Computed values

Calculations on orthorhombic NiSrC2 (Amm2) with r2SCAN yield a calculated lowest direct bandgap of 0.48 eV.
In the lab, Rb2PtI6 (Fm-3m) shows a band gap of 1.33 eV (powder). With HSE06, we obtain for vacancy-ordered double perovskite rubidium hexaiodoplatinate a calculated lowest direct bandgap of 1.05 eV.